{"compound": "Mo2GaB", "space_group": "P63/mmc", "method": "r2SCAN", "cell volume per atom [Å³ per atom]": 13.5}
{"compound": "scheelite holmium chromate", "experiment": "volume = 11.74 Å³/atom (diffraction)", "method": "r²SCAN+U", "cell volume per atom [Å³ per atom]": 11.5}
{"compound": "ScPd5Si", "space_group": "P4/mmm", "method": "r2SCAN", "cell volume per atom [Å³ per atom]": 15.4}
{"compound": "TiSb (titanium monoantimonide)", "space_group": "Cmcm", "experiment": "TiSb (P63/mmc): volume = 22.91 Å³/atom (diffraction)", "method": "r2SCAN", "cell volume per atom [Å³ per atom]": 20.4}
{"compound": "Sr4ZnN", "space_group": "C2/m", "method": "r²SCAN+rVV10", "cell volume per atom [Å³ per atom]": 35.2}
{"compound": "Zr4AlSn", "space_group": "I422", "method": "r2SCAN", "cell volume per atom [Å³ per atom]": 21.9}
{"compound": "BaNi3(P2O7)2", "space_group": "P21/c", "method": "r²SCAN+U", "cell volume per atom [Å³ per atom]": 11.8}
{"compound": "Rb2SrCeBr8", "space_group": "P2/m", "method": "r²SCAN+rVV10", "cell volume per atom [Å³ per atom]": 39.8}
{"compound": "Ca3InSb3", "space_group": "Pnma", "method": "r²SCAN+rVV10", "cell volume per atom [Å³ per atom]": 30.5}
{"compound": "La4RhIrSe2", "space_group": "P2/m", "method": "r²SCAN+rVV10", "cell volume per atom [Å³ per atom]": 27.4}
{"compound": "HfTaCN", "space_group": "R3m", "method": "r2SCAN", "cell volume per atom [Å³ per atom]": 11.4}
{"compound": "V2Rh5Ir", "space_group": "Amm2", "method": "r2SCAN", "cell volume per atom [Å³ per atom]": 13.5}